Computed values

According to GGA-PBEsol, the yttrium sulfide YS in Fm-3m (using the LaS cell parameters) has an elastic constant C44 of 17.77 GPa, a Poisson's ratio (Hill average) of 0.235, a longitudinal speed of sound in a polycrystal of 4.234 km/s, a transverse speed of sound in a polycrystal of 2.492 km/s and an elastic Debye temperature of 283.1 K. Experimentally, unstrained YS (Fm-3m) has a C44 of 30 GPa, a transverse speed of sound of 3.181 km/s (single crystal, isotropic average of ultrasonic single-crystal elastic constants) and a Debye temperature of 358 K (single crystal, calorimetric, low-temperature specific heat). Experimentally, unstrained YS (NaCl type, Fm-3m) has a Poisson's ratio of 0.284 (polycrystal) and a longitudinal speed of sound of 5794 m/s (polycrystal).
At the GGA-PBE level, the lead gallium oxide PbGa2O4 in Cc ((001) biaxial strain, ε = -0.75%) shows a volume of 16 Å³ per atom. In the lab, unstrained PbGa2O4 (P1) shows a volume of 15.07 Å³/atom (diffraction).
At the GGA-PBEsol level, B1 CrN (using the VN cell parameters) shows a calculated band gap of 0.0 eV.
At the SevenNet-l3i5 (machine-learned potential) level, the nickel zinc indium antimonide NiZnInSb in P3m1 ((0001) plane strained biaxially by +1.5%, remaining dimensions unchanged) shows an energy relative to the unstrained cell of 3.986 meV/atom and a mean in-plane stress, positive in tension of 2.067 GPa.
According to SevenNet-l3i5+D3(BJ) (machine-learned potential), ordered Cs0.5Rb0.5F in P4/mmm has an elastic constant C44 of 2.27 GPa and a Poisson's ratio (Hill average) of 0.356.
According to GGA-PBEsol, face-centered cubic Au has a density of states within about 0.2 eV of the Fermi level of 0.284 states/eV per atom, a mean Fermi velocity of 13.34 10⁵ m/s, a shear modulus (Hill average) of 25.08 GPa, a Young's modulus (Hill average) of 71.84 GPa, an elastic constant C11 of 195.5 GPa and an elastic constant C12 of 167.6 GPa. Experimentally, it has a shear modulus of 28 GPa (fcc, polycrystal), a Young's modulus of 78 GPa (fcc), a C11 of 192.3 GPa (fcc, 298 K) and a C12 of 166 GPa (single crystal).
According to GGA-PBE, the tantalum titanium vanadium silicide TaTi2VSi4 in Pmmm ((001) biaxial strain, ε = -2.4%) has a longest distance from Si to its first shell of neighbours of 2.928 Å and a strain normal to the (001) plane of 2.561 %.
At the HSE level, Sn2AsBr in Pmn21 shows a calculated band gap of 0.6 eV.